Computed values

Fe [Fm-3m]; DFT (PBE) (remark: doubtful); volume: 10 Å³ per atom [experimental value: Fe (Im-3m): volume 11.64 Å³/atom (10 K, diffraction)]
In₂AlAs₃ [I4̄m2], (100) facet, film thickness 10.5 Å; HSE06@PBE; calculated band gap: 1.4 eV
TiSn₃S₈ [R3̄m], tellurium atom occupying a sulfur lattice site (TeS) (next to 2 Sn and 1 Ti), 1 in every 16 substituted; DFT (r2SCAN); lattice constant a: 7.396 Å; lattice constant c: 17.74 Å; mean distance from the doped site to its 3 nearest neighbours: 2.879 Å; change in volume per atom: 2.996 %
β-copper aluminum dioxide, zinc atom occupying a copper lattice site (ZnCu), doped with 25% zinc; DFT (PBEsol); lattice constant a: 5.284 Å; lattice constant b: 6.427 Å; lattice constant c: 5.230 Å; mean distance from the doped site to its 4 nearest neighbours: 2.068 Å; change in volume per atom: 1.649 %
half-Heusler MgCuSn, cadmium atom occupying a magnesium lattice site (CdMg), 1 in every 8 substituted; AM05; density of states within about 0.4 eV of the Fermi level: 0.319 states/eV per atom
InSb [Pmmn]; r2SCAN+D3(BJ) (remark: doubtful: it includes the strain energy of another functional's geometry); energy of formation: 0.0 eV per atom [experimental value: InSb (zincblende, F-43m): formation enthalpy -30.5 kJ/mol (300 K)]
AuInSn [C2/m], (110) facet, film thickness 10.7 Å; DFT (r2SCAN); density of states within about 0.2 eV of the Fermi level: 0.416 states/eV per atom
rhombohedral diindium trioxide, (0001) facet, film thickness 9.8 Å; revPBE; ionization potential: 6.6 eV [experimental value: In2O3 (Ia-3): ionisation energy 8.15 eV]
CuAu-I ordered In₀.₅Ga₀.₅As [P4̄m2]; DFT (PBEsol); lattice constant a: 4.145 Å; lattice constant c: 5.909 Å; density: 5.468 g/cm³; mean distance to the nearest neighbour: 2.513 Å; mean distance from As to its 4 nearest neighbours: 2.547 Å
TiTaO4 [P21/c]; LDA+U; density of states within about 0.4 eV of the Fermi level: 0.218 states/eV per atom; spin polarisation near the Fermi level: 57.09 %; largest spin moment on one atom: 0.775 μB
AuBi2, (111) film, about 8 Å thick, with Sn for the outermost Bi; DFT (PBE); mean distance to the nearest neighbour: 3.026 Å; height between the outermost atoms: 5.946 Å; distance from a replaced site to the nearest atom of the rest of the film: 3.045 Å
B-ditantalum pentoxide, neutral missing oxygen atom (VO) (site 1 of 3), tantalum-rich, 28 atoms/cell; PET-OMat-S+D3(BJ) (machine-learned potential); defect formation energy: 2.4 eV